Computed values

OFR2 gives Co2Pt2CuAl in P4mm a total magnetic moment per atom of 0.54 μB/atom.

DFT-LDA gives Ni₄Fe in I4/m a total magnetic moment per atom of 1.03 μB/atom. In the lab, Fe0.2Ni0.8 (alloy, Fm-3m) shows a saturation moment per atom of 1.06 μB (magnetization below 5 K).

DFT (PBEsol) gives Ni₂AlFe₃ in P3m1 (remark: doubtful) a total magnetic moment per atom of 0.16 μB/atom.

DFT (r2SCAN) predicts that Mn₂BaP₂ in P3̄m1 (remark: doubtful: it relaxed to a cell whose proportions differ from the given one's by over 8%) has a total magnetic moment per atom of 1.95 μB/atom.

rVV10 predicts that ReLi₂Br₆ in R3̄ (remark: not the ground state) has a total magnetic moment per atom of 0.33 μB/atom.

hybrid DFT (HSE06) gives NiPtCoMn in Pmmm (under biaxial strain of +0.75% in the (001) plane) a total magnetic moment per atom of 1.88 μB/atom.

DFT (PBEsol) gives CrTi₂N in P3̄m1 (cell parameters taken from Hf₂CrN) a total magnetic moment per atom of 0.00 μB/atom.

DFT-LDA gives Sn₄NiMn₃Lu₂ in C222 (cell parameters taken from Lu₂Mn₃NiGe₄) a total magnetic moment per atom of 0.44 μB/atom.

DFT (r2SCAN) predicts that TaCo2Ga in Fm-3m (-1.2% biaxial strain in the (001) plane) has a total magnetic moment per atom of 0.50 μB/atom.

DFT (PBEsol) gives InVF₃ in Pm3̄m (under biaxial strain of -1% in the (111) plane) a total magnetic moment per atom of 0.00 μB/atom.

LDA+SOC predicts that PtCo in P4/nmm (cell parameters taken from RuPt) has a total magnetic moment per atom of 1.01 μB/atom. As measured, unstrained PtCo (tetragonal, P4/mmm) has a saturation moment per atom of 1.18 μB (low temperature).

r2SCAN+SOC gives OsHBr₆ in C2/m a total magnetic moment per atom of 0.00 μB/atom.

DFT (r2SCAN) gives AlRu₂Fe in R3̄m a total magnetic moment per atom of 0.00 μB/atom.

hybrid DFT (HSE06) predicts that Ir₂Ni in P3̄m1 has a total magnetic moment per atom of 0.35 μB/atom.

PBEsol+SOC gives Ni6AgSb in P-6m2 a total magnetic moment per atom of 0.11 μB/atom.

DFT (r2SCAN) predicts that Cu₆MoNb in P4/mmm (cell parameters taken from NbMoAl₆) has a total magnetic moment per atom of 0.22 μB/atom.

r2SCAN+SOC predicts that ZnCo₃ in P4/mmm has a total magnetic moment per atom of 1.30 μB/atom.

hybrid DFT (HSE06) predicts that NbCo5 in Cmmm (remark: doubtful: the cell isn't fully relaxed) has a total magnetic moment per atom of 1.43 μB/atom.

hybrid DFT (HSE06) gives Cu₄Ni₅CoLa₂ in Cmmm a total magnetic moment per atom of 0.27 μB/atom.

MS-PBEl predicts that fct iron platinum has a total magnetic moment per atom of 1.72 μB/atom. Experimentally, FePt (P4/mmm) has a net moment of 1.7 μB/atom.

DFT (PBEsol) predicts that RuFeBaO₆ in P312 (remark: doubtful) has a total magnetic moment per atom of 0.01 μB/atom.

DFT (r2SCAN) gives L12 Pt₃Mn in Pm3̄m (under biaxial strain of +1.6% in the (110) plane) a total magnetic moment per atom of 1.17 μB/atom. Experimentally, unstrained Pt3Mn (Pm-3m) has a saturation moment per atom of 1.01 μB.

rVV10 predicts that Ti3Co2Cu in P4/mmm has a total magnetic moment per atom of 0.23 μB/atom.

DFT-LDA gives AlB2-type CrB2 in P6/mmm (+0.75% biaxial strain in the (11-20) plane) a total magnetic moment per atom of 0.30 μB/atom.